DFT results

Formula  Symmetry  System  Method  Remark  Volume per atom [Å^3/atom]  experiment
Cs<sub>2</sub>KGaF<sub>6</sub>  Fm-3m  uniaxially strained by +3% along [001]  PET-OMat-S+D3(BJ) (machine-learned potential)  -  18.9  -
AuPd2CuSn2  P3m1  -0.5% uniaxial strain along [1-100]  r2SCAN+D3(BJ)+SOC  -  16.7  -
Ag6SbPTe6  R3m  -  PBEsol  -  26.9  -
Nb<sub>11</sub>Ta  Cmmm  -  PET-OMat-S (machine-learned potential)  -  18.3  -
TiIr<sub>2</sub>Ga  I4/mmm  uniaxially strained by -1% along [001]  HSE06  -  14.1  -
MgSe  I-43m  -  r2SCAN  -  32.9  -
Al<sub>4</sub>GaNP<sub>4</sub>  Imm2  -  r2SCAN  -  18.2  -
RuNiCu  Imm2  -  PBEsol  -  11.8  -
MgCd<sub>2</sub>HgSTe<sub>3</sub>  Pm  -  PBEsol  -  31.5  -
Sc<sub>4</sub>Rh<sub>3</sub>Cu  P4/mmm  -  PBEsol  -  16.4  -
Y4SnTe4  C2/m  +0.75% biaxial strain in the (100) plane  PBEsol  -  31.4  -
C<sub>26</sub>H<sub>12</sub>Br<sub>4</sub>GaS<sub>14</sub>  P2<sub>1</sub>/m  -  rVV10  -  15.8  volume 16.26 Å³/atom (298 K, diffraction)
TaTi<sub>2</sub>Mo<sub>3</sub>  I4/mmm  -  PET-MAD-S 1.6 (machine-learned potential)  -  16.3  -
ScZrBi  I4/mmm  -  PBEsol  -  23.3  -
AgCNSe  Pnnm  (010) in-plane biaxial strain of -2.4%  r2SCAN  -  21.6  -
Au4Cu2Li3  C2/m  -  HSE06  -  15.0  -
InGa7Te2Se6  P3m1  +1.6% biaxial strain in the (0001) plane  PET-OMat-S+D3(BJ) (machine-learned potential)  -  27.0  -
C<sub>3</sub>I<sub>3</sub>N<sub>3</sub>  R-3c  at 3 GPa  LDA  -  17.3  -
Pt<sub>5</sub>Al<sub>3</sub>  Cmmm  -  EAM (force field)  doubtful: it relaxed to a cell whose proportions differ from the given one's by over 8%  15.1  -
MgCd<sub>4</sub>O<sub>5</sub>  I4/m  uniaxially strained by -1% along [100]  MACE-MPA-0 (machine-learned potential)  -  12.8  -
MnPd<sub>5</sub>Ni<sub>6</sub>  Pmm2  -  PBEsol  -  12.5  -
Ti3Cu2In3  P-62m  +0.8% biaxial strain in the (0001) plane  rVV10  -  17.9  -
Mg<sub>2</sub>YIn<sub>3</sub>  Cmmm  -  SG4  -  23.0  -
S  I4/mmm  at 3 GPa  r2SCAN+D3(BJ)  -  20.2  S (Fddd) at ambient pressure: volume 26.15 Å³/atom (293 K, diffraction)
C<sub>3</sub>H<sub>6</sub>O  P2<sub>1</sub>/c  at 3 GPa  r2SCAN+rVV10  -  6.9  C3H6O (P21/c) at ambient pressure: volume 8.91 Å³/atom (100 K, diffraction)
BaAg<sub>2</sub>SnSe<sub>3</sub>Te  P1  (001) in-plane biaxial strain of -2%  SevenNet-0 (machine-learned potential)  -  30.0  -
RhSn<sub>2</sub>  I4/mcm  -  LAK  -  20.7  volume 19.25 Å³/atom (diffraction)
V<sub>2</sub>WAl  P4<sub>2</sub>/mmc  -  LAK  -  14.8  -
Cr<sub>3</sub>AgSe<sub>8</sub>  C2/m  NM calculation  r2SCAN  -  23.7  -
Se  Cmme  at 1.5 GPa  HSE06+D3(BJ)  -  25.6  Se (P21/c) at ambient pressure: volume 30.13 Å³/atom (diffraction)
UPt<sub>2</sub>Sn  P6<sub>3</sub>/mmc  (0001) in-plane biaxial strain of +2.4%  r2SCAN  doubtful: the cell isn't fully relaxed  22.3  -
C<sub>16</sub>H<sub>8</sub>N<sub>2</sub>  P-1  -  HSE06+D3(BJ)  -  10.2  volume 10.38 Å³/atom (103 K, diffraction)